First-principles data

According to GGA-PBEsol, NiCuTe (F-43m, no. 216) (under 15 GPa pressure) has a volume per atom of 15 A^3/atom.
According to EAM (force field), gamma-TiAl (P4/mmm) has a volume per atom of 17 A^3/atom.
At the GGA-PBEsol level, MgPd5Se (P4/mmm, no. 123) shows a volume per atom of 16 A^3/atom.
At the rVV10 level, BiSbSe3 (Pmn21, no. 31) shows a volume per atom of 29 A^3/atom.
According to GGA-PBEsol, Ca4AsS2Cl (I4/mmm, no. 139) has a volume per atom of 24 A^3/atom.
According to HSE, RbLiWO4 (I-4, no. 82) has a volume per atom of 19 A^3/atom.
At the AM05 level, AuCu5 (P-62m, no. 189) shows a volume per atom of 12 A^3/atom.
At the DFT-LDA level, ordered In0.25Ga0.75P0.75Sb0.25 (P3m1, no. 156) (-1.6% (11-20) biaxial strain) shows a volume per atom of 22 A^3/atom.
At the MS-B86bl level, Mn2Fe2N (P4/mmm, no. 123) shows a volume per atom of 12 A^3/atom.
According to MS0, Pb3Sn2S3Se2 (R3m, no. 160) (under 0.5 GPa pressure) has a volume per atom of 27 A^3/atom.
Experimentally, YVO4 (I41/amd) has a volume of 13.28 Å³/atom (diffraction). According to DFT-LDA, scheelite-type YVO4 (I41/a, no. 88) has a volume per atom of 11 A^3/atom.
At the r²SCAN level, MgThN2 (Pmmn, no. 59) shows a volume per atom of 16 A^3/atom.
According to GGA-PBEsol, KNaAl2Po3Te (C2, no. 5) has a volume per atom of 31 A^3/atom.
At the r2SCAN+SOC level, NbGaPd2 (F222, no. 22) shows a volume per atom of 15 A^3/atom.
According to GGA-PBEsol, ordered Cd0.75Zn0.25Se0.25Te0.75 (Cm, no. 8) has a volume per atom of 31 A^3/atom.
At the DFT-LDA level, TiSnS2Se2 (P-3m1, no. 164) shows a volume per atom of 21 A^3/atom.
At the GGA-PBEsol level, Al3InSb4 (P-43m) shows a volume per atom of 30 A^3/atom.
According to MACE-MPA-0 (machine-learned potential), LaZnPO (R-3m, no. 166) (ε_[11-20] = -4.5%, uniaxial) has a volume per atom of 18 A^3/atom.
As measured, Te (P3121) has a volume of 33.94 Å³/atom (diffraction). At the GGA-PBEsol level, Te (R-3, no. 148) (remark: doubtful: it relaxed to a cell whose proportions differ from the given one's by over 8%) shows a volume per atom of 33 A^3/atom.
Measurements on CsNaS (P4/nmm) find a volume of 30.43 Å³/atom (diffraction). According to GGA-PBEsol, CsNaS (P42/mmc, no. 131) has a volume per atom of 35 A^3/atom.
At the PET-OMAD-S (machine-learned potential) level, BePbS2 (C2/m, no. 12) shows a volume per atom of 21 A^3/atom.
According to HSE12s, Sc3CoAl3Si2 (P-62m, no. 189) has a volume per atom of 16 A^3/atom.
According to GGA-PBEsol, ZrNb2C (Cmmm, no. 65) has a volume per atom of 16 A^3/atom.
According to r2SCAN-L, TiAu4 (I4/m, no. 87) (ε_[100] = +0.75%, uniaxial) has a volume per atom of 17 A^3/atom.